| formula | space group | case | functional | result | experimental value |
|---|---|---|---|---|---|
| V5S4 | No. 87 | -0.5% uniaxial strain parallel to [001] | DFT-PBEsol | mean atomic volume 13.6 Å^3/atom | unstrained V5S4 (I4/m): volume 14.47 Å³/atom (diffraction) |
| Zn5HgTe6 | P1 | - | AK13 | calculated electronic band gap 0.76 eV | - |